Computed values

AM05 gives In3BP4 (R3m) a computed bandgap energy of 0.00 eV.
DFT-r2SCAN predicts that WPdNi2 (No. 119) has a computed bandgap energy of 0.00 eV.
evGW0@r²SCAN predicts that Te2As2S (No. 166) (2 GPa) has a computed bandgap energy of 0.68 eV.
r²SCAN+rVV10 gives Ag5Au (No. 47) a computed bandgap energy of 0.00 eV.
DFT-HSE06 predicts that Sr2LuWO6 (No. 12) (applied [100]–[010] shear of +2.25%) has a computed bandgap energy of 0.00 eV.
PBEsol0 gives zircon-type bismuth vanadate a computed bandgap energy of 4.39 eV.
HSEsol gives Hf4Ta4Se3S (No. 107) a computed bandgap energy of 0.00 eV.
evGW0@r²SCAN predicts that Cs2H2FCl3 (Fmm2) has a computed bandgap energy of 8.19 eV.
PBE0 gives MgCd2C3N6 (C2/m) a computed bandgap energy of 4.34 eV.
DFT-HSE06 gives W2Ga (No. 69) a computed bandgap energy of 0.00 eV.
DFT-HSE06 predicts that GaIn6P2As5 (No. 160) has a computed bandgap energy of 0.54 eV.
As measured, unstrained NiSi (Pnma) has a band gap of 0 eV (a metal, no gap). TASK predicts that B20 nickel monosilicide (No. 198) (ε_[111] = +2.4%, uniaxial) has a computed bandgap energy of 0.00 eV.
DFT-HSE06 gives Ba2InO3Cl (P4/nmm) a computed bandgap energy of 3.40 eV.
DFT-HSE06 predicts that InGa2AlP4 (No. 82) has a computed bandgap energy of 2.34 eV.
LAK gives MgV2O6 (magnesium metavanadate) (No. 12) (-1.6% biaxial strain parallel to (001)) (remark: doubtful: this method may have relaxed the cell to another structure than the given one) a computed bandgap energy of 3.08 eV.
GFN1-xTB (tight binding) predicts that Ge3C (No. 166) has a computed bandgap energy of 0.00 eV.
In the lab, LaVO4 (P21/c) shows an optical gap of 3.4 eV (roughly, from a Tauc plot that assumes an indirect gap, at room temperature, by diffuse reflectance, on a polycrystal). DD-r²SCANH+SOC gives LaVO4 (lanthanum vanadate) (No. 88) (using the LaTaO4 cell parameters) a computed bandgap energy of 5.43 eV.
HSEsol+SOC gives AlHf4N4 (No. 87) (16 GPa) a computed bandgap energy of 0.00 eV.
DFT-PBEsol gives Cd4SnSiO8 (No. 216) a computed bandgap energy of 0.58 eV.
DFT (LDA) gives NaMg4As3 (No. 166) a computed bandgap energy of 0.74 eV.
DFT-HSE06 gives In2Ga2AlAs5 (No. 119) a computed bandgap energy of 1.07 eV.
HISS gives BaSrMg (No. 216) a computed bandgap energy of 0.00 eV.
DFT-HSE06 gives Mo2Sn2PtS10 (No. 164) a computed bandgap energy of 0.00 eV.
DFT-HSE06 gives SnGe4S2Te3 (No. 8) a computed bandgap energy of 0.51 eV.
DFT-HSE06 predicts that Ir4PdAuZn6 (No. 139) (ε_[001] = +1%, uniaxial) has a computed bandgap energy of 0.00 eV.
DFT-r2SCAN predicts that CaZn2S2Te (No. 156) has a computed bandgap energy of 0.89 eV.
N12-SX gives In3AlAs3Sb (No. 25) (1.5 GPa) a computed bandgap energy of 0.71 eV.
Experimentally, Mo0.25W0.75S2 (alloy, P63/mmc) has a band gap of 2.27 eV (1 layer, 300 K, scanning tunnelling spectroscopy). GLLB-SC predicts that MoW3S8 (P-6m2) has a computed bandgap energy of 1.91 eV.
DFT-PBEsol gives TiAs (P63/mmc) (+4.5% uniaxial strain along [11-20], other dimensions held) a computed bandgap energy of 0.00 eV.
DFT-HSE06 predicts that Lu2InBiO6 (R3) has a computed bandgap energy of 3.65 eV.
DFT-HSE06 predicts that As4SiS8 (F-43m) (at 2 GPa) has a computed bandgap energy of 1.62 eV.
GW (G₀W₀@r²SCAN) predicts that ZnAgGaSe2S (No. 1) has a computed bandgap energy of 1.45 eV.